Simulation summary

crystal & space group & case & method & V/N [Å³/atom] & experiment \\
\hline
SiGeS4 & I-4 & -1% biaxial strain in the (100) plane & DFT-HSE06 & 23.1 & - \\
Bi$_{3}$O$_{2}$S$_{4}$Sb & Cm, #8 & at a pressure of 3 GPa & DFT-r2SCAN & 21.4 & - \\
AsHRb$_{2}$Si & P2$_{1}$/m, #11 & - & DFT (LDA) & 25.8 & - \\
NbNiSi3 & Cmmm & -1.6% uniaxial strain along [001] & DFT-r2SCAN & 14.1 & - \\
C6I6 & P21/c & -0.75% biaxial strain in the (001) plane & r²SCAN+D3(BJ) & 25.1 & unstrained C6I6 (P21/c): volume 25.07 Å³/atom (100 K, diffraction) \\
Y5Ge2O12 & C2/m & -1.2% uniaxial strain along [100] & DFT-r2SCAN & 12.7 & - \\
LaSO & Cmce & -3.6% biaxial strain in the (010) plane & SCAN & 18.5 & unstrained LaSO (Cmce): volume 19.43 Å³/atom (diffraction) \\
cesium calcium phosphide (CsCaP) & P4/nmm, #129 & - & r²SCAN+D4 & 34.7 & - \\
Fe$_{5}$Pt$_{4}$Pd intermetallic & Pmmm, #47 & - & MACE-MPA-0 (machine-learned potential) & 14.1 & - \\
Ti$_{4}$Mn$_{3}$Fe intermetallic & P4/mmm, #123 & (100) biaxial strain, ε = +2% & DFT-PBEsol & 12.9 & - \\
calcium hafnium platinum oxide (Ca$_{4}$HfPtO$_{8}$) & P2/m, #10 & (010) biaxial strain, ε = -4.5% & DFT-r2SCAN & 12.1 & - \\
Ag2CdHg3Ga2S8 & P1 & at 8 GPa & DFT-r2SCAN & 20.7 & - \\